| compound | space group | experiment | method | result |
|---|---|---|---|---|
| WPt4Al3 intermetallic | #123 | - | PET-OMat-S (machine-learned potential) | formation energy -0.73 eV/atom |
| bismuth niobium oxide (BiNbO4) | #15 | BiNbO4 (P-1): band gap 3.36 eV (powder, diffuse reflectance) | TASK | computed smallest direct gap 3.554 eV |
| Pt3Zn | I4/mmm | - | r²SCAN-L | formation energy -0.27 eV/atom |
| indium gallium selenide (InGaSe3) | #194 | - | r²SCAN | formation energy -0.51 eV/atom |